Calculated properties

HSE06 run on In₅AlAsP₅ [R3] finished: volume = 25.1 Å³/atom
r²SCAN+SOC run on Zn₂CuAg [Imma] finished: volume = 14.1 Å³/atom
MACE-MPA-0 (machine-learned potential) run on YZrGe [I4/mmm] finished: volume = 23.3 Å³/atom
r²SCAN+SOC run on Pt₅Ag₄ [I4/mmm] finished: volume = 16.0 Å³/atom
PBEsol run on Nb₄CoRu₃Al₂ [C2] finished: volume = 15.6 Å³/atom
r²SCAN+SOC run on Ti₂RhPtCuAgAl₂ [I-4] finished: volume = 14.7 Å³/atom
PBEsol run on Y₄Zr₃O₁₂ [P-1] finished: volume = 13.0 Å³/atom
HSE06 run on wolframite-type ScTaO₄ finished: volume = 11.7 Å³/atom
rev-vdW-DF2 run on Al₂Ga₂TeSeS₂ [Cm] finished: volume = 24.9 Å³/atom
r2SCAN run on Ti3Mo2Pt [P4/mmm] finished: volume = 15.6 Å³/atom
PET-OMat-S+D3(BJ) (machine-learned potential) run on SrNiF₄ [Cmc2₁] (remark: not the ground state) finished: volume = 13.7 Å³/atom
r2SCAN run on Cu₂CdGeSSe₃ [Cm] finished: volume = 22.2 Å³/atom
r²SCAN+D3(BJ) run on NaCuZrTe₃ [Pnma] finished: volume = 26.7 Å³/atom
r²SCAN+D3(BJ) run on Hf3Zr2S6Se4 [Cm] finished: volume = 23.7 Å³/atom
PET-OMAD-S+D3(BJ) (machine-learned potential) run on hexagonal-diamond Ge [P63/mmc] finished: volume = 22.2 Å³/atom; vs experiment: Ge (Fd-3m): volume 22.63 Å³/atom (298 K, diffraction)
LDA run on CaMgRu₂O₆ [P312] (remark: not the ground state; doubtful) finished: volume = 11.6 Å³/atom
PET-OMAD-S (machine-learned potential) run on ScZr₂Bi [Cmcm] finished: volume = 23.4 Å³/atom
SevenNet-0 (machine-learned potential) run on YbCdSn [P-62m] finished: volume = 26.4 Å³/atom
PBEsol run on MoSe2 [Pa-3] finished: volume = 19.7 Å³/atom
HISS+SOC run on Nb₂WGe₂ [P4/mbm] finished: volume = 15.8 Å³/atom
r2SCAN run on V₂MnPd₆ [C2/m] finished: volume = 14.6 Å³/atom
PBEsol run on BaMgCu [P4/nmm] finished: volume = 28.3 Å³/atom
r2SCAN run on tetragonal SrZrO₃ finished: volume = 14.0 Å³/atom; vs experiment: SrZrO3 (Pnma): volume 13.79 Å³/atom (diffraction)
PBEsol run on PdPt₃Cu₂Al₂ [Fmm2] finished: volume = 13.6 Å³/atom